Simulation summary

formula & observed & method & remark & volume [Å³/atom] \\
\hline
L12 PuPt$_3$ & volume 17.32 Å³/atom (diffraction) & HSE12s & doubtful & 17 \\